Simulation summary

A two-dimensional (2D) nanosheet of AgHS (Aem2) (1 layer) was studied in PET-OMAD-S+D3(BJ) (machine-learned potential), where its enthalpy of formation equals 0.00 eV/atom.

A neutral Y vacancy (14-fold site) in Y6RhIn2 (P-62m) (27-atom cell) was studied in r2SCAN meta-GGA, where its average outward displacement of the defect's nearest neighbors equals -0.279 Å and its largest host-atom relaxation distance equals 0.525 Å.

zinc metavanadate (Amm2) was studied in r2SCAN meta-GGA, where its calculated Eg^dir equals 1.964 eV. As measured, ZnV2O6 (C2/m) has a smallest direct gap of 2.6 eV (powder, diffuse reflectance).

A (100)-oriented surface of MgPb₄S₄Se (Imm2) (4.1 Å film) was studied in revTPSS, where its CBM depth below vacuum equals 2.81 eV.

Phosphorus on the selenium site (P_Se) in MgCd₂SeTe₂ (C2) (1 in 4) was studied in DFT (PBEsol), where its unit-cell parameter a equals 7.534 Å, its cell parameter along the b axis equals 4.442 Å, its c lattice constant equals 10.01 Å, its average distance from the impurity site to the 4 nearest atoms equals 2.518 Å and its relative change in volume per atom equals -1.002 %.

Within r2SCAN meta-GGA, a (100)-oriented surface of TiV₆Mn₂ (C2/m) (13.2 Å film) is found to have a density of states N(E) averaged over approximately EF ± 0.2 eV of 1.089 states/eV per atom.

MgPb₇SeS₇ (Cm) was studied in PET-OMAD-S (machine-learned potential), where its bulk modulus B0 equals 51 GPa.

A (100)-oriented surface of Ag₂Ga₂SSe₃ (C2) (10.9 Å film) was studied in HSE06 hybrid DFT, where its calculated Eg^dir equals 2.356 eV.

Within HSE12s, a (101) thin film of Ca₂LaAu₂ (about 8 Å thick (on the ordered crystal's own axes), with Sr for the outermost Ca) (remark: doubtful: this k-mesh is coarse for a metal) is found to have a workfunction of 2.75 eV.

Within r2SCAN meta-GGA, a (100)-oriented surface of EuPdGe₃ (I4mm) (4.4 Å film) is found to have a workfunction of 4.25 eV.

Within r2SCAN+D3(BJ)-ATM, silicon on the nitrogen site (Si_N) (site 6 of 8) in Sc₄GaAl₃N₈ (Cm) (1 in 24) (remark: doubtful) is found to have a calculated largest gap near EF of 0.649 eV.

HfSn₂PtS₈ (C2/m) was studied in WC, where its calculated largest gap near EF equals 0.606 eV and its calculated energy gap between occupied and unoccupied states equals 0.606 eV.

Within DFT (PBEsol), tin on the aluminum site (Sn_Al) (site 1 of 5) in Ga₃Al₅N₇P (P3m1) (1 in 15) is found to have a substitution energy of 4.60 eV.

Within r2SCAN meta-GGA, CsTiTe₂ (C2/c) is found to have a Debye temperature (elastic) of 111.2 K.

A neutral vacancy on the aluminum sublattice (V_Al) (5-fold site) in LaGaAl₃ (I4mm) (45-atom cell, from the pure elements) was studied in r2SCAN meta-GGA, where its formation energy E_f equals 0.51 eV.

Within MACE-MPA-0 (machine-learned potential), a (110)-oriented surface of nickel monoboride (I4₁/amd) (4.1 Å film) is found to have a surface energy of 1.66 J/m^2.

Within vdW-DF-C09, a (100)-oriented surface of Pt₅Ag (Cmmm) (7.9 Å film) (remark: doubtful: it includes the strain energy of another functional's geometry) is found to have a surface energy of 2.34 J/m^2.

Within r2SCAN meta-GGA, a (100)-oriented surface of Fe₂RhAu (I4/mmm) (7.6 Å film) is found to have a workfunction of 4.69 eV.

A neutral vacancy on the oxygen sublattice (V_O) (next to 1 Cd, 1 Mg and 2 Sn) in Mg₃CdSn₂O₈ (Imm2) (28-atom cell, from the pure elements) was studied in r2SCAN meta-GGA, where its formation energy E_f equals 4.25 eV.

Within BEEF-vdW, Sc₂Rh₄ZnCd (P4/mmm) is found to have a mean atomic volume of 16.2 Å^3/atom.

Chromium on the molybdenum site (Cr_Mo) in cubic perovskite BaMoO₃ (1 in 8) was studied in r2SCAN meta-GGA (remark: doubtful: the cells may be in different spin or electronic states, so their differences needn't come from the stated change), where its density of states N(E) averaged over approximately EF ± 0.4 eV equals 0.304 states/eV per atom.

Within DFT-LDA, Y₃AuZn₂Al₂Ga (Amm2) (remark: doubtful: it includes the strain energy of another functional's geometry) is found to have an energy of mixing ΔE_mix (reference states: Y₃AuZn₂Al₃ and Y₃AuZn₂Ga₃, both in space group P-62m) of -2.840 meV atom⁻¹.

La2Pd6Sn (P-3m1) was studied in DFT (PBEsol), where its second-order elastic constant C33 equals 149.3 GPa, its second-order elastic constant C44 equals 14.29 GPa, its Poisson's ratio from the Hill-averaged bulk and shear moduli equals 0.396, its polycrystalline longitudinal sound velocity equals 3.923 km s⁻¹, its aggregate shear-wave velocity VS equals 1.629 km s⁻¹ and its Debye temperature (elastic) equals 204.1 K.

A (100)-oriented surface of Hf₂NiSi₂ (P4/mbm) (6.1 Å film) was studied in r2SCAN meta-GGA, where its E_vac − E_VBM equals 3.95 eV.

Within DFT (PBEsol), a (100) thin film of LaPtAuAl₂ (about 9 Å thick (on the ordered crystal's own axes), with Ga for the outermost Al) is found to have a density of states N(E) averaged over approximately EF ± 0.2 eV of 0.623 states/eV per atom.

A (010)-oriented surface of LaNiO₃ (C2/c) (5.4 Å film) was studied in HSE06 hybrid DFT (remark: doubtful: it includes the strain energy of another functional's geometry), where its surface energy equals 0.88 J/m^2.

Within HISS, manganese on the copper site (Mn_Cu) in CuSbSe (P2₁3) (25% Mn) is found to have a net magnetic moment of the simulation cell (spin only) of 2.511 μ_B and a highest spin moment of any atom of 3.658 μ_B.

Within DFT-LDA, silver on the titanium site (Ag_Ti) in cubic Laves phase TiCr₂ (12.5% Ag) is found to have a density of states N(E) averaged over approximately EF ± 0.4 eV of 0.912 states/eV per atom.

Cadmium on the copper site (Cd_Cu) in Cu₂ZnBr₄ (P-42m) (1 in 8) was studied in DFT (PBEsol), where its net magnetic moment of the simulation cell (spin only) equals 0.924 μ_B and its highest spin moment of any atom equals 0.234 μ_B.

Within LDA+U, phosphorus on the oxygen site (P_O) (5-fold site) in gurimite (barium orthovanadate) (12.5% P) is found to have a calculated largest gap near EF of 1.854 eV and a calculated energy gap between occupied and unoccupied states of 0.000 eV. As measured, undoped Ba3V2O8 (rhombohedral, R-3m) has an optical gap of 4.0 eV (fundamental absorption boundary, optical absorption).

A (110)-oriented surface of SrMg₃La₂ (P4/mmm) (11.3 Å film) was studied in DFT (PBEsol), where its workfunction equals 3.05 eV.

A (001)-oriented surface of GdBiO₄ (P2₁/c) (7.7 Å film) was studied in DFT (PBEsol), where its highest spin moment of any atom equals 6.844 μ_B.